Calculated properties

We ran r2SCAN50 on CdGe$_{2}$SeTe$_{2}$ in P3m1, #156 (remark: doubtful: the k-mesh, or the interpolation on it, may be too coarse) and found that its calculated bandgap is 1.97 eV. We ran HSE06 on BaSrPb$_{2}$O$_{6}$ in Imm2, #44 and found that its calculated bandgap is 0.87 eV. When Sc$_{4}$Ga$_{3}$N$_{7}$ in Immm, #71 is calculated with PBEsol, the B$_{0}$ is 215 GPa. When Ba2LaRuO6 in P-1 (under 8 GPa) is calculated with PBEsol (remark: not the ground state), the maximum spin magnetic moment on a single atom is 1.635 μ_B. Experimentally, Ba2LaRuO6 (P-1) at ambient pressure has an ordered moment of 1.96 μB (powder, for Ru, neutron diffraction). We ran rMS-RPBEl on TiW6Ga in Amm2 (remark: doubtful: the average over energy may be far from the value at the Fermi level itself, and can even change the other way) and found that its density of electronic states g(E) within roughly 0.2 eV on either side of the Fermi level is 0.701 states/eV per atom. When Al4NP2Sb in P-4m2 (+0.8% biaxial strain in the (110) plane) is calculated with HSE06, the (110) out-of-plane strain is -0.645 %. When NaBa2AgBr6 in R3 is calculated with PET-OMat-S (machine-learned potential), the G$_{VRH}$ is 3.86 GPa, the Hill Young's modulus E$_{H}$ is 10.73 GPa, the c$_{11}$ is 23.86 GPa, the c$_{12}$ is 17.40 GPa, the c$_{13}$ is 12.96 GPa and the c$_{33}$ is 17.21 GPa. We ran HSE12s on Pb$_{2}$GeSiS$_{8}$ in C2/m, #12 and found that its calculated E$_{g}$ (direct) is 0.472 eV. We ran LAK on LaAgCuGa$_{3}$ in P$\bar{6}$m2, #187 (remark: doubtful: it includes the strain energy of another functional's geometry) and found that its formation enthalpy is -0.36 eV/atom. We ran HSE06 on Ta3Tl in P4/mmm (at 1.5 GPa) (remark: without LO-TO splitting) and found that its highest Γ-point phonon frequency is 188 cm^-1. When BaSrPt in I4mm, #107 is calculated with PBEsol (remark: doubtful), the mean magnitude of the group velocity on the Fermi surface is 2.900 10⁵ m/s. When Pb$_{2}$Zn$_{3}$Se$_{4}$Te in R3m, #160 is calculated with SevenNet-0 (machine-learned potential), the formation enthalpy is -0.55 eV/atom. We ran HSE06 on In$_{3}$AlNAs$_{3}$ in Cm, #8 and found that its formation enthalpy is -0.24 eV/atom. When ScPd4InGa2 in P4/mmm is calculated with PBEsol, the density of electronic states g(E) within roughly 0.2 eV on either side of the Fermi level is 0.453 states/eV per atom. When V$_{5}$MoSi$_{2}$ in P$\bar{4}$m2, #115 is calculated with PBEsol, the B$_{0}$ is 220 GPa. When CoCu$_{5}$ in P4/mmm, #123 (constrained to the CoPt$_{5}$ lattice) is calculated with MACE-MPA-0 (machine-learned potential) (remark: without LO-TO splitting), the highest Γ-point phonon frequency is 142 cm^-1. We ran r2SCAN+D3(BJ)-ATM on Pd$_{5}$ZnAs in P4/mmm, #123 (constrained to the Pd$_{5}$ZnP lattice) and found that its density of electronic states g(E) within roughly 0.2 eV on either side of the Fermi level is 0.338 states/eV per atom. When LaCd$_{2}$SnGe in I4mm, #107 is calculated with PBEsol, the ρ(300 K) is 27.3 μΩ·cm. When AgGa$_{2}$SbTe$_{2}$ in I$\bar{4}$m2, #119 (constrained to the AgGa$_{2}$AsTe$_{2}$ lattice) is calculated with r2SCAN, the mean NN distance is 2.610 Å and the ⟨d⟩ from the Sb site to its 4 NNs is 2.583 Å. We ran revPBE0 on Ba$_{4}$PI$_{4}$Br in C2/m, #12 (-0.8% (100) biaxial strain) and found that its calculated bandgap is 3.15 eV. When V$_{6}$C$_{3}$N$_{2}$ in C2/m, #12 (constrained to the Ti$_{6}$C$_{3}$N$_{2}$ lattice) is calculated with r2SCAN, the ρ(300 K) is 49.1 μΩ·cm. We ran vdW-DF-C09 on Na$_{4}$IrO$_{4}$ in C2/m, #12 (remark: doubtful: it includes the strain energy of another functional's geometry) and found that its formation enthalpy is -1.40 eV/atom. When Pd$_{5}$Sn in C2/m, #12 (+3% (010) biaxial strain) is calculated with AM05, the density of electronic states g(E) within roughly 0.2 eV on either side of the Fermi level is 0.759 states/eV per atom. We ran HSE06 on Na$_{2}$CaSnSTe$_{3}$ in Cm, #8 (+1% (100) biaxial strain) and found that its calculated E$_{g}$ (direct) is 1.942 eV. When Ga$_{3}$AlP$_{2}$As$_{2}$ in Pmm2, #25 is calculated with r2SCAN+D3(BJ), the V/N is 21.2 Å3/atom. We ran PBEsol+D3(BJ) on NaCl$_{2}$ in I4/mmm, #139 and found that its frequency of the lowest Γ-point optical mode (negative values denote imaginary frequencies) is 34.36 cm^-1. When Ag$_{2}$WS$_{4}$ (silver tungsten sulfide) in I$\bar{4}$2m, #121 (+2% strain applied along the [100] axis) is calculated with rVV10, the V/N is 24.9 Å3/atom. We ran rev-vdW-DF2 on Sr$_{2}$Sc$_{2}$InGa in Imma, #74 and found that its density of electronic states g(E) within roughly 0.4 eV on either side of the Fermi level is 0.736 states/eV per atom and its mixing energy relative to SrScIn and SrScGa in the P4/nmm structure is 6.157 meV per atom. We ran WC on MgPtCuSn in F$\bar{4}$3m, #216 and found that its density of electronic states g(E) within roughly 0.2 eV on either side of the Fermi level is 0.263 states/eV per atom and its mean magnitude of the group velocity on the Fermi surface is 10.51 10⁵ m/s. When CaICl (calcium chloride iodide) in C2/m, #12 is calculated with r2SCAN+D3(BJ) (remark: doubtful), the electron band mass is 1.09 mₑ. When TaRhNi in P6$_{3}$/mmc, #194 is calculated with LDA, the formation enthalpy is -0.44 eV/atom. We ran WC on ordered LaIn$_{0.5}$Ga$_{0.5}$ in P4/mmm, #123 and found that its calculated bandgap is 0.00 eV.